Calculated properties

According to r2SCAN, LiPt2Cu (P63/mmc) has a density of 14.00 g/cm³, a cohesive energy of 4.60 eV/atom and a states at Fermi level of 0.33 per eV per atom. At the r2SCAN level, triclinic WMo₃O₈ (P1) shows a bulk modulus of 244 GPa. At the r2SCAN level, monoclinic Sr₂CoGaO₅ (Cc) shows a theoretical band gap of 0.80 eV. According to r2SCAN, V4FeGe3 (I4/mcm) has a formation energy of -0.35 eV/atom. According to DD-RSH-CAM with spin-orbit coupling, monoclinic HgSeS₂ (C2/c) has a theoretical excess of the least direct gap over the band gap by DD-RSH-CAM of 0.25 eV. At the r2SCAN+rVV10 level, tetragonal SrCu₃O₄ (P4/mmm) (remark: the magnetic order is undecided) shows a magnetic moment of 0.00 μB/atom. According to r2SCAN, monoclinic LiFe₄S₅ (P2/c) has a magnetic moment of 0.00 μB/atom. According to PBE, rhombohedral Al₄Si₂C₅ (R3̄m) has a shear modulus of 130 GPa and a Young's modulus of 313 GPa. At the r2SCAN level, hexagonal Ti₂PtC (P6₃/mmc) shows a magnetic moment of 0.00 μB/atom. At the PBE level, C14 HfOs₂ shows a volume of 16.8 Å³/atom. At the HSE06 level, tetragonal BaSr₅O₆ (P4/mmm) shows a theoretical least direct gap of 3.65 eV, a density of 5.20 g/cm³ and an energy above competing phases of 21 meV/atom. At the r2SCAN+rVV10 level, rhombohedral Ac₄S₃F₂ (R3̄m) shows a volume of 24.8 Å³/atom. According to r2SCAN+rVV10, cubic LiHfPdTl (F4̄3m) has a formation energy of -0.39 eV/atom. In the lab, Br (Cmce) shows a volume of 32.99 Å³/atom (170 K, diffraction). According to r2SCAN+D3, tetragonal elemental bromine (I4/mmm) has a volume of 28.5 Å³/atom. According to r2SCANh, monoclinic CuCoO(PO₄) (C2/c) has a theoretical least direct gap of 2.10 eV and a density of 4.53 g/cm³. At the r2SCANh level, cubic Si₃P₄S₁₂ (I4̄3d) shows a magnetic moment of 0.00 μB/atom. At the PBE level, orthorhombic indium oxide fluoride (Fddd) shows a theoretical band gap of 1.33 eV. According to r2SCAN+rVV10, monoclinic Mn₂(NH₃)S₂ (P2₁/m) has a magnetic moment of 0.00 μB/atom. In the lab, BiB3O6 (C2) shows a band gap of 4.55 eV (single crystal). At the r2SCAN+rVV10 level, monoclinic BiBO (C2) shows a theoretical band gap of 4.26 eV. At the rev-vdW-DF2 level, rhombohedral LuInSe₂ (R3̄m) shows a magnetic moment of 0.00 μB/atom. At the r2SCAN level, orthorhombic MnFeSi (Pnma) (no spin) shows a volume of 10.9 Å³/atom. According to HSE06, TiGeSiO6 (Cc) has a volume of 16.8 Å³/atom. At the PBE level, monoclinic Tl₃BS₃ (P2₁/m) shows a density of 6.09 g/cm³, an energy above competing phases of -9 meV/atom and a cohesive energy of 3.49 eV/atom. At the r2SCAN+rVV10 level, orthorhombic HfSnSe₃ (Pnma) shows a volume of 26.8 Å³/atom.